Simulation summary

Crystal & Space group & Case & Functional & Remark & Result & measured \\
\hline
Ga$_2$In$_3$As$_5$ & #8 & Zn substitutional on In (Zn$_{In}$) (site 3 of 3), substitution level 1/9 & DFT-LDA & - & calculated HOMO-LUMO energy gap ΔE$_{HL}$ 0.000 eV & - \\
Nb2W3 & I4/mmm & neutral W-on-Nb antisite, 25-atom cell, W-rich & GGA-PBEsol & - & defect formation energy -0.18 eV & - \\
FeSe & #186 & (10$\bar{1}$0) face, 13.5 Å thin film & DFT-LDA & not the ground state & electron work function 5.22 eV & FeSe (P4/nmm): work function 5.05 eV (on the (001) face, by laser photoemission, on a cleaved crystal) \\
In$_4$AlP$_2$As$_3$ & #160 & (11$\bar{2}$0) face, 6.4 Å thin film & r2SCAN meta-GGA & - & CBM depth below vacuum 4.51 eV & - \\
MoAsI & R3m & sheet, 1 layer & PBE+D3(BJ) & doubtful & CBM depth below vacuum 5.33 eV & - \\
B20 NiSi & P213 & (001) surface, 11.2 Å film & r2SCAN meta-GGA & - & E$_{surf}$ 0.89 J m⁻² & - \\
Ge$_4$Si$_3$C & #8 & (010) face, 3.8 Å thin film & SCAN & - & CBM depth below vacuum 4.54 eV & - \\
In$_5$AlP$_4$As$_2$ & #8 & Sn substitutional on In (Sn$_{In}$) (site 5 of 5), substitution level 1/15 & GGA-PBE & - & lattice parameter along the a axis 15.60 Å; b lattice parameter 4.227 Å; c-axis lattice parameter 10.05 Å; average nearest-neighbor distance at the 4-coordinate dopant site 2.647 Å; volume change per atom 0.926 % & - \\
HfZr$_3$O$_8$ & #25 & Ta substitutional on Zr (Ta$_{Zr}$) (site 2 of 2), substitution level 1/6 & GGA-PBEsol & doubtful: the moment doesn't fit the electron count, so bands are partly filled on this k-mesh & net μ$_{spin}$ per cell 0.889 μ_B; largest atomic spin magnetic moment 0.821 μ_B & - \\
Pb$_2$ZrTiO$_6$ & #99 & - & r2SCAN meta-GGA & doubtful & CBM effective mass 1.05 m0 & - \\
VSnS$_4$ & #10 & sheet, 1 layer thick & PBE+D3(BJ) & - & energy of cleavage 0.44 J m⁻² & - \\
zinc-blende ZnSe & F-43m & - & PBE+D3 & - & calculated smallest valence-to-conduction band gap at the same k-point 1.383 eV & band gap 2.58 eV (298 K, direct) \\
CoTe$_2$ & #205 & (110) face, 8.9 Å thin film & GGA-PBE & - & electron work function 4.67 eV & - \\
GaAlN$_2$ & - & (11-20) film, ca. 8 Å thick, outermost aluminum exchanged for indium & DFT-LDA & - & ionization potential (IP) 5.84 eV & - \\
AlIn3Ga2Te4S4 & Pm & - & PET-OMat-S (machine-learned potential) & - & cell volume per atom 27.8 Å³ per atom & - \\
ilmenite-type MnNiO$_3$ & #148 & Mg substitutional on Mn (Mg$_{Mn}$), with 25% magnesium & PBEsol+U & not the ground state & net μ$_{spin}$ per cell 15 μ_B; largest atomic spin magnetic moment 3.205 μ_B & - \\